DFT results

Cu9 La2 Mn3 Sb7 [P-6]
functional: DFT (r2SCAN)
remark: the magnetic order is undecided
largest atomic magnetic moment: 4.19 μ_B
magnetisation μ_0M: 0.14 T
Fermi-level spin polarization magnitude: 18 %
energy of the lowest non-ferromagnetic order relative to the ferromagnetic state: -74 meV per magnetic atom

1T-VS2
functional: r²SCAN+rVV10
remark: the magnetic order is undecided
largest atomic magnetic moment: 1.04 μ_B
magnetisation μ_0M: 0.22 T
Fermi-level spin polarization magnitude: 63 %
energy of the lowest non-ferromagnetic order relative to the ferromagnetic state: 3 meV per magnetic atom

Fe3Ni4Ga [I4/mmm]
functional: DFT (r2SCAN)
largest atomic magnetic moment: 3.03 μ_B
magnetisation μ_0M: 1.43 T
Fermi-level spin polarization magnitude: 40 %
energy of the lowest non-ferromagnetic order relative to the ferromagnetic state: 36 meV per magnetic atom

As1 Fe1 Mn2 O6 [P21/c]
functional: DFT (r2SCAN)
largest atomic magnetic moment: 4.09 μ_B
magnetisation μ_0M: 0.59 T
energy of the lowest non-ferromagnetic order relative to the ferromagnetic state: -92.3 meV per magnetic atom

Fe1 O5 Ti2 [Cmcm]
functional: r²SCAN+U
largest atomic magnetic moment: 3.40 μ_B
magnetisation μ_0M: 0.00 T
energy of the lowest non-ferromagnetic order relative to the ferromagnetic state: -13.1 meV per magnetic atom

Ce1 Co9 Ge4 [I4/mcm]
functional: DFT (r2SCAN)
remark: the magnetic order is undecided
largest atomic magnetic moment: 1.85 μ_B
magnetisation μ_0M: 0.88 T
Fermi-level spin polarization magnitude: 3 %
energy of the lowest non-ferromagnetic order relative to the ferromagnetic state: 5 meV per magnetic atom

Co3 Cu3 O12 Te2 [R-3]
functional: r²SCAN+U
largest atomic magnetic moment: 2.59 μ_B
magnetisation μ_0M: 0.00 T
energy of the lowest non-ferromagnetic order relative to the ferromagnetic state: -8 meV per magnetic atom

perovskite ScCrO3
functional: hybrid DFT (HSE06)
largest atomic magnetic moment: 2.39 μ_B
magnetisation μ_0M: 0.00 T
energy of the lowest non-ferromagnetic order relative to the ferromagnetic state: -16 meV per magnetic atom
lab value: ordered moment 2.7 μB (for Cr, at 1.5 K, by neutron diffraction, on a powder)

C2 Mn5 [C2/c]
functional: DFT (r2SCAN)
largest atomic magnetic moment: 3.01 μ_B
magnetisation μ_0M: 0.20 T
Fermi-level spin polarization magnitude: 13 %
energy of the lowest non-ferromagnetic order relative to the ferromagnetic state: -97 meV per magnetic atom

Dy1 Fe6 Ga1 Ge5 [P-6m2]
functional: DFT (r2SCAN)
remark: 4f moments left out
largest atomic magnetic moment: 2.57 μ_B
energy of the lowest non-ferromagnetic order relative to the ferromagnetic state: -17 meV per magnetic atom

Cr1 Cu6 O8 [Fm-3m]
functional: DFT (r2SCAN)
largest atomic magnetic moment: 2.12 μ_B
magnetisation μ_0M: 0.13 T
energy of the lowest non-ferromagnetic order relative to the ferromagnetic state: 4 meV per magnetic atom

orthorhombic Fe3B
functional: DFT (r2SCAN)
largest atomic magnetic moment: 2.67 μ_B
magnetisation μ_0M: 2.10 T
Fermi-level spin polarization magnitude: 22 %
energy of the lowest non-ferromagnetic order relative to the ferromagnetic state: 220 meV per magnetic atom
lab value: Fe3B (phase not stated): saturation magnetisation 1.6 T (spontaneous magnetisation, approximate)

Co13 Fe2 [P-1]
functional: DFT (r2SCAN)
largest atomic magnetic moment: 2.91 μ_B
magnetisation μ_0M: 2.08 T
Fermi-level spin polarization magnitude: 61 %
energy of the lowest non-ferromagnetic order relative to the ferromagnetic state: 81.2 meV per magnetic atom

B6 Co21 Sn2 [Fm-3m]
functional: DFT (PBEsol)
largest atomic magnetic moment: 1.72 μ_B
magnetisation μ_0M: 0.79 T
Fermi-level spin polarization magnitude: 50 %
energy of the lowest non-ferromagnetic order relative to the ferromagnetic state: 15 meV per magnetic atom
lab value: saturation moment per atom 0.514 μB (tau (Cr23C6 type), per Co atom, extrapolated to 0 K and infinite field)

laihunite (Fe3Si2O8)
functional: r²SCAN+U
largest atomic magnetic moment: 3.98 μ_B
magnetisation μ_0M: 0.00 T
energy of the lowest non-ferromagnetic order relative to the ferromagnetic state: -69 meV per magnetic atom

MnTi2S6 [C2/m]
functional: DFT (r2SCAN)
remark: the magnetic order is undecided
largest atomic magnetic moment: 2.95 μ_B
magnetisation μ_0M: 0.00 T
energy of the lowest non-ferromagnetic order relative to the ferromagnetic state: -1 meV per magnetic atom

Fe2 Ge2 Nd1 [I4/mmm]
functional: DFT (r2SCAN)
remark: 4f moments left out
largest atomic magnetic moment: 2.82 μ_B
magnetisation μ_0M: 0.71 T
Fermi-level spin polarization magnitude: 28 %
energy of the lowest non-ferromagnetic order relative to the ferromagnetic state: 22 meV per magnetic atom
lab value: saturation moment per atom 0.64 μB (in a saturating field, along c, 2 K, SQUID magnetisation at 55 kOe)

Zn4MnTe4Se [I-4]
functional: DFT (r2SCAN)
remark: the magnetic order is undecided
largest atomic magnetic moment: 4.37 μ_B
magnetisation μ_0M: 0.21 T
energy of the lowest non-ferromagnetic order relative to the ferromagnetic state: -4 meV per magnetic atom

Ge1 Mn2 V1 [Fm-3m]
functional: DFT (r2SCAN)
largest atomic magnetic moment: 3.50 μ_B
magnetisation μ_0M: 1.03 T
Fermi-level spin polarization magnitude: 48 %

C4 Ca1 Cr4 [I4/m]
functional: DFT (r2SCAN)
largest atomic magnetic moment: 0.73 μ_B
magnetisation μ_0M: 0.36 T
Fermi-level spin polarization magnitude: 13 %
energy of the lowest non-ferromagnetic order relative to the ferromagnetic state: 8 meV per magnetic atom

Cs1 Gd1 S4 [P4/nbm]
functional: hybrid DFT (HSE06)
largest atomic magnetic moment: 7.01 μ_B
magnetisation μ_0M: 0.00 T
energy of the lowest non-ferromagnetic order relative to the ferromagnetic state: -2 meV per magnetic atom

LiFe2Rh3O8 [R3m]
functional: r²SCAN+U
largest atomic magnetic moment: 3.94 μ_B
magnetisation μ_0M: 0.00 T
energy of the lowest non-ferromagnetic order relative to the ferromagnetic state: -73 meV per magnetic atom

Fe3 Si1 Zr2 [P63/mmc]
functional: DFT (r2SCAN)
largest atomic magnetic moment: 2.23 μ_B
magnetisation μ_0M: 0.59 T
Fermi-level spin polarization magnitude: 31 %
energy of the lowest non-ferromagnetic order relative to the ferromagnetic state: 9 meV per magnetic atom

Ba3Cr2WO9 [P63/mmc]
functional: DFT (r2SCAN)
largest atomic magnetic moment: 2.27 μ_B
magnetisation μ_0M: 0.00 T
energy of the lowest non-ferromagnetic order relative to the ferromagnetic state: -87 meV per magnetic atom

C2 Ti3 Zr1 [P-3m1]
functional: DFT (r2SCAN)
largest atomic magnetic moment: 0.05 μ_B
magnetisation μ_0M: 0.06 T
Fermi-level spin polarization magnitude: 8 %

Fe5 Ni3 [Cmmm]
functional: DFT (r2SCAN)
largest atomic magnetic moment: 3.01 μ_B
magnetisation μ_0M: 2.10 T
Fermi-level spin polarization magnitude: 58 %
energy of the lowest non-ferromagnetic order relative to the ferromagnetic state: 139 meV per magnetic atom
lab value: Fe0.625Ni0.375 (alloy): saturation moment per atom 1.914 μB (2 K, mean moment, mainly fcc)

B2 Ba1 Cu1 O5 [C2]
functional: r²SCAN+U+rVV10
remark: the magnetic order is undecided
largest atomic magnetic moment: 0.71 μ_B
magnetisation μ_0M: 0.10 T
energy of the lowest non-ferromagnetic order relative to the ferromagnetic state: 0.0 meV per magnetic atom

Gd1 In1 O3 [P63cm]
functional: DFT (r2SCAN)
remark: the magnetic order is undecided
largest atomic magnetic moment: 6.87 μ_B
magnetisation μ_0M: 0.38 T
energy of the lowest non-ferromagnetic order relative to the ferromagnetic state: -3 meV per magnetic atom

Cr2 Ga6 Zr3 [Pmmn]
functional: DFT (r2SCAN)
largest atomic magnetic moment: 3.09 μ_B
magnetisation μ_0M: 0.00 T
Fermi-level spin polarization magnitude: 0.00 %
energy of the lowest non-ferromagnetic order relative to the ferromagnetic state: -238 meV per magnetic atom

Ca1 Co1 N1 [P42/mmc]
functional: DFT (r2SCAN)
largest atomic magnetic moment: 1.42 μ_B
magnetisation μ_0M: 0.00 T
energy of the lowest non-ferromagnetic order relative to the ferromagnetic state: -236 meV per magnetic atom

Os1 Pr3 Si1 [Fmmm]
functional: DFT (r2SCAN)
remark: 4f moments left out; the magnetic order is undecided
largest atomic magnetic moment: 0.08 μ_B
magnetisation μ_0M: 0.05 T
Fermi-level spin polarization magnitude: 17 %

Li1 Mo2 O4 [Imm2]
functional: hybrid DFT (HSE06)
largest atomic magnetic moment: 0.69 μ_B
magnetisation μ_0M: 0.16 T
energy of the lowest non-ferromagnetic order relative to the ferromagnetic state: 2 meV per magnetic atom